Computed values

1. C4 Ta3 W1 (C2/c, #15), [100] axis strained uniaxially by +1.6%: DFT-LDA atomic volume 11 Å3/atom
2. Hf1 Li8 O6 (R-3, #148), (0001)-plane biaxial strain: -0.8%: MACE-MPA-0 (machine-learned potential) atomic volume 9 Å3/atom
3. Al1 N5 Sc4 (Immm, #71), (010)-plane biaxial strain: +1.6%: PET-MAD-S 1.6 (machine-learned potential) atomic volume 11 Å3/atom
4. Mo2 W1 (P-3m1, #164), [0001] axis strained uniaxially by +2.4%: r²SCAN atomic volume 16 Å3/atom
5. Bi1 Cd1 Cl1 O2 (Cmcm, #63): MACE-MPA-0 (machine-learned potential) atomic volume 19 Å3/atom [observed: Bi1 Cd1 Cl1 O2 (P21/m): volume 18.65 Å³/atom (293 K, diffraction)]
6. Ba2ZnMoO6 (Fm-3m): r²SCAN atomic volume 13 Å3/atom
7. Se4 Sn1 Zr1 (C2/m, #12): PBE+D3(BJ) atomic volume 25 Å3/atom
8. CuPt-ordered In2AsSb, (11-20)-plane biaxial strain: +0.8%: GGA-PBEsol atomic volume 32 Å3/atom
9. spinel HgAl2S4: MACE-MPA-0 (machine-learned potential) atomic volume 20 Å3/atom [observed: HgAl2S4 (I-4): volume 22.07 Å³/atom (diffraction)]
10. rock-salt titanium carbide (Fm-3m, #225), 2 GPa: PET-MAD-S 1.6 (machine-learned potential) atomic volume 10 Å3/atom [observed: TiC (Fm-3m) at ambient pressure: volume 10.13 Å³/atom (diffraction)]
11. HfW2MoN2 (P4mm): DFT-LDA atomic volume 12 Å3/atom
12. CoAuCu (P3m1), at 10 GPa: EAM (force field) atomic volume 13 Å3/atom
13. Ir2 Mn5 Mo1 (Amm2, #38), (010)-plane biaxial strain: +0.8%: GGA-PBEsol atomic volume 12 Å3/atom
14. Hf3ScTi4Si8 (Pm), +2.4% biaxial strain in the (001) plane: GGA-PBEsol atomic volume 16 Å3/atom
15. Al12 Fe1 Mn1 (Amm2, #38): GGA-PBE atomic volume 15 Å3/atom
16. C5 W1 Zr4 (R-3m, #166): r²SCAN atomic volume 12 Å3/atom
17. Bi1 O3 Ru1 (P4mm, #99): PET-OMat-S (machine-learned potential) atomic volume 13 Å3/atom
18. Al2 C1 Co6 (P4/mmm, #123): GGA-PBEsol atomic volume 10 Å3/atom
19. Ag1 Ru2 Ti1 (P4/mmm, #123): PET-MAD-S 1.6 (machine-learned potential) atomic volume 15 Å3/atom
20. Se3 Te1 Zn4 (P3m1, #156): r2SCAN+D3(BJ)-ATM atomic volume 24 Å3/atom
21. Cu1 In1 Ni1 Sn1 (Pmn21, #31): rev-vdW-DF2 atomic volume 17 Å3/atom
22. Hg1 Te2 Zn1 (P3m1, #156): PBE+D3 atomic volume 32 Å3/atom
23. alpha-BaSnP2O8, [010] axis strained uniaxially by -3%: MACE-MPA-0 (machine-learned potential) atomic volume 15 Å3/atom [observed: unstrained BaSnP2O8 (C2/m): volume 14.13 Å³/atom (293 K, diffraction)]
24. CoAuGe2 (Pmn21), -3% uniaxial strain along [100]: PET-OMat-S (machine-learned potential) atomic volume 16 Å3/atom